Calculated properties

Calculations on ordered Ge0.25Si0.75 (R3m) with PET-MAD-S 1.6 (machine-learned potential) yield an average volume per atom of 20.8 Å^3/atom.
Calculations on AuSiAs (F-43m) with MACE-MPA-0 (machine-learned potential) yield a softest optical mode frequency at q = 0 (negative if unstable) of 85.86 cm-1.
Calculations on Bi4 Cl1 O4 P1 (C2/m) (-3% isotropic strain within the (001) plane) with MACE-MPA-0 (machine-learned potential) yield an elastic strain energy of 12.30 meV atom⁻¹ and an average in-plane normal stress (+ tensile, − compressive) of -3.361 GPa.
With DFT-PBEsol, we obtain for anatase (TiO2) (+1% isotropic strain within the (001) plane) an average volume per atom of 11.4 Å^3/atom. Measurements on unstrained TiO2 (I41/amd) find a volume of 11.17 Å³/atom (diffraction).
Calculations on double perovskite Ba2LuTaO6 with DFT (LDA) yield a theoretical band gap of 3.34 eV.
Calculations on Cd4 Cu1 P3 (P-6m2) (at p = 1 GPa) with MACE-MPA-0 (machine-learned potential) yield an average volume per atom of 21.3 Å^3/atom.
With DFT-r2SCAN, we obtain for RbAu3Se2 (P-3m1) a bulk modulus B of 15 GPa.
Calculations on layered perovskite K2MnF4 with DFT-PBE yield a ρ of 2.909 g cm⁻³, a mean nearest-neighbor separation of 2.258 Å, a cell length a of 4.226 Å, a lattice constant c of 13.36 Å and a mean bond length between the Mn site and its 6 nearest neighbours of 2.115 Å. As measured, it has a density of 3 g/cm³ (K2NiF4 type, pycnometry) and a = 4.174, c = 13.272 Å (K2NiF4 type).
Calculations on Co3 Ni1 Si8 (I4/mmm) (+2% isotropic strain within the (001) plane) with GFN1-xTB (tight binding) yield an elastic strain energy of 5.352 meV atom⁻¹ and an average in-plane normal stress (+ tensile, − compressive) of 2.979 GPa.
With DFT-r2SCAN, we obtain for ordered TiSi0.75Ge0.25 (P2/m) (-1% isotropic strain within the (100) plane) a cell length a of 4.365 Å, a length of lattice vector b of 3.606 Å, a lattice constant c of 7.498 Å, a ρ of 4.910 g cm⁻³, a mean nearest-neighbor separation of 2.588 Å and a minimum first-shell coordination distance d_min of Si of 2.566 Å.
With PET-OMat-S (machine-learned potential), we obtain for GaInAsN (Pmm2) (remark: without LO-TO splitting) a top zone-centre optical mode of 424 cm-1.
With MACE-MPA-0 (machine-learned potential), we obtain for C4 Ge2 Pb5 Sn1 (P3m1) (at p = 1 GPa) an average volume per atom of 21.7 Å^3/atom.
With DFT-PBE, we obtain for Ge1 O3 Si1 (Amm2) a ΔEf of -1.87 eV per atom.
Calculations on Lu1 O6 Y3 (R3) (+1.2% isotropic strain within the (0001) plane) with SevenNet-0 (machine-learned potential) yield an average volume per atom of 14.8 Å^3/atom.
With SCAN, we obtain for Ge2 Pb1 Sn1 (P-4m2) (+1.5% axial strain in the [100] direction) an average DOS within approximately ±0.2 eV of the Fermi level of 0.101 states/eV per atom, an elastic strain energy of 1.335 meV atom⁻¹ and a uniaxial stress (+ tensile, − compressive) of 1.025 GPa.
Calculations on CdCl2 (P42/nmc) with revPBE+D3(BJ) yield a theoretical band gap of 2.73 eV. In experiments on CdCl2 (phase not stated), the band gap is 6.7 eV (35 K, approximate, onset of interband transition above exciton peak, reflectance).
Calculations on Ga1 In3 S2 Se2 (P3m1) with rev-vdW-DF2 yield a ΔEf of -0.55 eV per atom.
Calculations on ordered Hg0.5Zn0.5S (P3m1) (-1.6% isotropic strain within the (0001) plane) with PET-OMAD-S+D3(BJ) (machine-learned potential) yield an elastic strain energy of 3.653 meV atom⁻¹ and an average in-plane normal stress (+ tensile, − compressive) of -1.725 GPa.
Calculations on Al7 Ni1 Pt2 Ru4 (P4mm) (at p = 6 GPa) with DFT-r2SCAN yield a cell length a of 2.992 Å, a lattice constant c of 20.29 Å, a ρ of 9.525 g cm⁻³, a mean nearest-neighbor separation of 2.531 Å, a minimum first-shell coordination distance d_min of Al of 2.461 Å and a d_max from Al to its first coordination shell of 3.151 Å.
Calculations on As4 Mo1 Nb1 (Cm) with PET-MAD-S 1.6 (machine-learned potential) yield a polycrystalline shear modulus in the Voigt-Reuss-Hill approximation of 79.75 GPa, an E_VRH of 195.7 GPa, a Poisson's ratio from the Hill-averaged bulk and shear moduli of 0.227, an isotropic aggregate VP of 5.450 km s⁻¹, a polycrystalline shear wave velocity of 3.240 km s⁻¹ and a Debye temperature from elastic constants of 409.1 K.
Calculations on ordered In0.5Al0.5N (P3m1) (+0.5% axial strain in the [0001] direction) with DFT-PBEsol (remark: without LO-TO splitting) yield a top zone-centre optical mode of 702 cm-1.
With PBE+D3(BJ), we obtain for Ga6 In2 Se7 Te1 (P3m1) ([1-100]–[0001] shear strain: +3.6%) an electron effective mass m* of 0.08 m_0.
Calculations on Cs1 In1 O6 Ti2 (P4/mmm) (using the CsInHf2O6 cell parameters) with DFT-PBE (remark: doubtful: the gap is so narrow that the bands may be inverted) yield a hole effective mass (harmonic mean over directions) of 1.244 m_0.
With HSE06@PBE, we obtain for Cl3 Cs1 Pb1 (R3m) (+0.5% isotropic strain within the (0001) plane) a theoretical smallest direct gap of 2.474 eV.